Calculated properties

| Compound | Space group | Case | lab value | Functional | Remark | Highest-frequency Γ mode without LO–TO splitting [1/cm] |
|---|---|---|---|---|---|---|
| zinc metagermanate | No. 2 | - | - | PBEsol | without LO-TO splitting | 774 |
| CaInMgZn₂ | No. 119 | - | - | PET-MAD-S 1.6 (machine-learned potential) | without LO-TO splitting | 241 |
| COS | R3m | - | COS (R3m): highest zone-centre phonon 2004 cm⁻¹ (film, 65 K, infrared transmission at normal incidence) | r2SCAN+D3(BJ) | without LO-TO splitting | 2055 |
| As₂BeCs₄ | No. 166 | - | - | PBEsol | without LO-TO splitting | 769 |
| C₂InMn₂ | No. 65 | - | - | HSE06 | not the ground state; doubtful; without LO-TO splitting | 974 |
| HfRu₃Zr₂ | No. 123 | uniaxial strain ε = -1.5% along [001] | - | r2SCAN | without LO-TO splitting | 273 |
| ordered MgSe₀.₅Te₀.₅ | No. 123 | - | - | PET-OMat-S (machine-learned potential) | without LO-TO splitting | 235 |
| RuV₅ | No. 65 | biaxial ε_∥ = +1.5%, (100) plane | - | PBEsol | without LO-TO splitting | 296 |
| Hf₂O₈SiTi | No. 35 | - | - | r2SCAN | without LO-TO splitting | 843 |
| LiC2O2 | C2/m | -1% biaxial strain in the (010) plane | - | HSE06 | without LO-TO splitting | 1909 |
| yttrium orthoniobate | No. 12 | - | YNbO4 (M fergusonite (monoclinic), C2/c): highest zone-centre phonon 832 cm⁻¹ (Raman-active modes only, Raman spectroscopy) | r2SCAN | without LO-TO splitting | 847 |
| CoSi₂Zr₂ | No. 12 | uniaxial strain ε = -3% along [100] | - | r2SCAN | without LO-TO splitting | 424 |
| Ca₂Pt₃Si | No. 166 | - | - | MACE-MPA-0 (machine-learned potential) | without LO-TO splitting | 238 |
| AlAs₂Ga₅Sb₄ | No. 156 | - | - | PBEsol | without LO-TO splitting | 338 |
| LaIrGeN | P4/nmm | - | - | HSE06 | without LO-TO splitting | 685 |
| GeMgO₈P₂ | No. 12 | uniaxial strain ε = -2% along [001] | - | PBEsol | without LO-TO splitting | 1225 |
| ordered Cd₀.₅Hg₀.₅O | No. 122 | - | - | r2SCAN | without LO-TO splitting | 457 |
| Cd₄PbSe₅ | No. 82 | - | - | HSE06 | without LO-TO splitting | 179 |
| Rb2LuSbTe4 | P2/m | - | - | r2SCAN | without LO-TO splitting | 151 |
| HgLi₂SSe₃Si | No. 8 | - | - | PET-MAD-S 1.6 (machine-learned potential) | without LO-TO splitting | 489 |
| AgBr₆NaSn₂ | No. 146 | - | - | HSE06 | without LO-TO splitting | 182 |
| H₂ILu | No. 166 | - | - | HSE06+D3(BJ) | without LO-TO splitting | 1263 |
| MoNbW₄ | No. 12 | - | - | PBEsol | without LO-TO splitting | 271 |
| LiYTe2 | P4/mmm | - | - | vdW-DF-cx | without LO-TO splitting | 246 |
| anhydrous magnesium sulfate | No. 82 | uniaxial strain ε = +1% along [001] | unstrained MgSO4 (Pnma): highest zone-centre phonon 1256 cm⁻¹ (powder, Raman spectroscopy) | PBEsol | without LO-TO splitting | 1111 |
| CGd₃Sc | No. 221 | - | - | HSE06 | without LO-TO splitting | 193 |
| AgW₅ | No. 65 | biaxial ε_∥ = +1%, (001) plane | - | HSE06 | without LO-TO splitting | 209 |
| Nb₄Pt | No. 69 | fixed Nb₄Ni cell | - | PBEsol | without LO-TO splitting | 239 |
| MgP₂Rb₄ | No. 166 | - | - | PBEsol | without LO-TO splitting | 461 |
| Cl₃Sn | No. 12 | pressurized to 8 GPa | - | PBEsol+D3 | doubtful: the cells may differ in a second way, such as a distortion that only some of them made, so their differences needn't come from the stated change; without LO-TO splitting | 367 |
| tetragonal rutile tin(IV) oxide | - | uniaxial strain ε = +0.8% along [110] | unstrained SnO2 (rutile, P42/mnm): highest zone-centre phonon 777 cm⁻¹ (single crystal, B2g mode) | AM05 | without LO-TO splitting | 722 |
| CaCd₂Te₅Zn₂ | No. 160 | uniaxial strain ε = -1.5% along [0001] | - | r2SCAN | without LO-TO splitting | 235 |